First-principles data

* CuZn2GaTe4 (I-42m, no. 121), temperature: 300, mass of: Ga, mass: 27.0: Boltzmann equation in r2SCAN+rVV10, with Ga's mass set to 27 share of the lattice thermal conductivity that is tunnelling between modes at 300 K by the Boltzmann equation in r2SCAN, with one element's mass changed 0.86 %, share of the heat-carrying phonons' scattering that is by four-phonon collisions at 300 K by the Boltzmann equation in r2SCAN, with one element's mass changed 16.8 %, free path beyond which half of the heat is carried at 300 K by the Boltzmann equation in r2SCAN, with one element's mass changed 204.7 nm, lattice thermal conductivity along a at 300 K by the Boltzmann equation in r2SCAN, with one element's mass changed 12.70 W/(m K), lattice thermal conductivity along b at 300 K by the Boltzmann equation in r2SCAN, with one element's mass changed 12.70 W/(m K), lattice thermal conductivity along c at 300 K by the Boltzmann equation in r2SCAN, with one element's mass changed 12.62 W/(m K)
* Sr4SeS3 (C2/m), (31-1) surface: r2SCAN+rVV10 ionization potential 4.8 eV
* spinel MgCr2O4: r2SCAN+U+rVV10 shear modulus 75 GPa, Young's modulus 200 GPa
* Cu2S (P43212), (103) surface: DFT-r2SCAN surface energy 0.5 J/m²
* Bi4Te3S3 (R3m, no. 160): rev-vdW-DF2 energy of formation -0.3 eV per atom
* CuCo4InS8 (F-43m, no. 216): DFT-HSE06 lattice thermal conductivity along a at 300 K by the Boltzmann equation in HSE06 14.27 W/(m K), lattice thermal conductivity along b at 300 K by the Boltzmann equation in HSE06 14.27 W/(m K), lattice thermal conductivity along c at 300 K by the Boltzmann equation in HSE06 14.27 W/(m K), free path beyond which half of the heat is carried at 300 K by the Boltzmann equation in HSE06 137.5 nm, mean lattice thermal conductivity with one isotope of each element at 300 K by the Boltzmann equation in HSE06 14.39 W/(m K), share of the heat-carrying phonons' scattering that is by four-phonon collisions at 300 K by the Boltzmann equation in HSE06 5.6 %
* CuGa5Se8 (P-42m, no. 111): DD-RSH-CAM with spin-orbit coupling calculated band gap 1.9 eV
* Co19Si8B4 (C2), (11-1) surface: DFT-r2SCAN surface energy 2.4 J/m²
* Ta4Nb4Ru(10-11) (R3, no. 146): r2SCAN+rVV10 surface energy 3.1 J/m²
* Al2SnTe (I-42d): Boltzmann equation in r2SCAN+rVV10 share of the lattice thermal conductivity that is tunnelling between modes at 300 K by the Boltzmann equation in r2SCAN 0.84 %, ratio of the best direction's lattice thermal conductivity to the worst's at 300 K by the Boltzmann equation in r2SCAN 1.16, lattice thermal conductivity in its worst direction at 300 K by the Boltzmann equation in r2SCAN 16.67 W/(m K), mean width of the phonons, as a share of their frequency, at 300 K by the Boltzmann equation in r2SCAN 0.69 %, mean lattice thermal conductivity at 300 K by the Boltzmann equation in r2SCAN 18.41 W/(m K)
* CaIrGa (Pnma, no. 62): DFT-r2SCAN density 8.72 g/cm³, energy above competing phases -2 meV/atom, cohesive energy 4.69 eV/atom, states at Fermi level 0.43 per eV per atom
* YVO4 (I41/amd): DFT-r2SCAN density 4.24 g/cm³, energy above competing phases -200 meV/atom, cohesive energy 6.65 eV/atom [expt.: density = 4.22 g/cm³ (298 K)]
* CaSiTeO6 (P312, no. 149), temperature: 300: DFT-r2SCAN lattice thermal conductivity in its best direction at 300 K by the Boltzmann equation in r2SCAN 17.72 W/(m K), mean lattice thermal conductivity with one isotope of each element at 300 K by the Boltzmann equation in r2SCAN 14.20 W/(m K), share of the heat-carrying phonons' scattering that is by four-phonon collisions at 300 K by the Boltzmann equation in r2SCAN 3.0 %, free path beyond which half of the heat is carried at 300 K by the Boltzmann equation in r2SCAN 45.9 nm, lattice thermal conductivity along a at 300 K by the Boltzmann equation in r2SCAN 17.72 W/(m K), lattice thermal conductivity along b at 300 K by the Boltzmann equation in r2SCAN 17.72 W/(m K)
* Ca2Cu2HfS5 (C2/m, no. 12): DFT-r2SCAN shear modulus 33 GPa, Young's modulus 84 GPa
* AsSe2 (P21, no. 4): Boltzmann equation in r2SCAN+rVV10 share of the lattice thermal conductivity that is tunnelling between modes at 300 K by the Boltzmann equation in r2SCAN 8.00 %, ratio of the best direction's lattice thermal conductivity to the worst's at 300 K by the Boltzmann equation in r2SCAN 1.92, lattice thermal conductivity in its worst direction at 300 K by the Boltzmann equation in r2SCAN 0.73 W/(m K), mean width of the phonons, as a share of their frequency, at 300 K by the Boltzmann equation in r2SCAN 1.50 %, mean lattice thermal conductivity at 300 K by the Boltzmann equation in r2SCAN 1.05 W/(m K)
* BeSnP2(1 1 6) (I-42d, no. 122): DFT-r2SCAN surface energy 1.1 J/m²
* Ag2FeSnS4 (I-42m): DFT-HSE06 calculated band gap 1.7 eV
* normandite (NaCaMnTiSi2O8F): r2SCAN+U calculated band gap 2.8 eV
* Ga2PbTe (I-42d), temperature: 300, mass of: Ga, mass: 114.8: Boltzmann equation in r2SCAN+rVV10, with Ga's mass set to 114.8 (remark: without scattering by electrons; metallic, and in good metals electrons carry most of the heat; the lattice part leaves out scattering by electrons, so may be too high) lattice thermal conductivity along b at 300 K by the Boltzmann equation in r2SCAN, with one element's mass changed 3.75 W/(m K), lattice thermal conductivity along c at 300 K by the Boltzmann equation in r2SCAN, with one element's mass changed 3.19 W/(m K)
* TeO2 (P212121, no. 19): DFT-HSE06 calculated least direct gap 4.17 eV, calculated band gap with spin-orbit coupling 3.94 eV [expt.: TeO2 (alpha-TeO2 (paratellurite), P41212): smallest direct gap = 3.79 eV (powder, diffuse reflectance spectroscopy); TeO2 (α, P41212): optical gap = 3.75 eV]
* Sr2IrO4 (I4/mmm), (110) surface: DFT-r2SCAN surface energy 1.0 J/m²
* V2MoMnB4 (Pmm2, no. 25): DFT-r2SCAN shear modulus 218 GPa, Young's modulus 514 GPa
* Pr2Co15Al2 (R-3m, no. 166): DFT-r2SCAN bulk modulus 143 GPa
* Sc4Pd2In5 (Pbam): DFT-r2SCAN density 6.89 g/cm³, energy above competing phases 54 meV/atom, cohesive energy 3.94 eV/atom, states at Fermi level 0.56 per eV per atom
* 1T-PdSe2: optB86b-vdW density 7.37 g/cm³, energy above competing phases -61 meV/atom, states at Fermi level 0.44 per eV per atom [expt.: PdSe2 (distorted pyrite-type orthorhombic, Pbca): density = 6.77 g/cm³]
* CoMoTeO6 (P21212): Boltzmann equation in r2SCAN+U+rVV10 share of the lattice thermal conductivity that is tunnelling between modes at 300 K by the Boltzmann equation in r2SCAN+U 16.00 %, mean width of the phonons, as a share of their frequency, in r2SCAN+U with dispersion forces at 300 K 3.0 %
* Y3Ge4 (Cmcm, no. 63): DFT-r2SCAN density 5.96 g/cm³, energy above competing phases 1 meV/atom, cohesive energy 4.85 eV/atom, states at Fermi level 0.28 per eV per atom
* Ba3Sc2O5Cl2 (I4/mmm, no. 139): HSE06+D3 calculated least direct gap 5.44 eV, density 5.17 g/cm³, energy above competing phases -19 meV/atom
* Mg3MnRh4(0 1 1) (Pmmm, no. 47): DFT-r2SCAN surface energy 1.9 J/m²
* RuSi4P4 (P1, no. 1): DFT-r2SCAN volume 17 Å³ per atom
* Zn5OS4 (I-4m2, no. 119): DFT-r2SCAN volume 18 Å³ per atom
* Mn3Pd5 (Cmmm, no. 65), double counting: fixed, bands: pbesol, kelvin: 600: PBEsol+DMFT at 600 K with a fixed double counting resistivity's change with a tenth of the assumed scattering rate 23 %, paramagnet's power factor at 600 K by DMFT 8.2 μW/(cm K²), paramagnet's electronic thermal conductivity at 600 K by DMFT 16.2 W/(m K)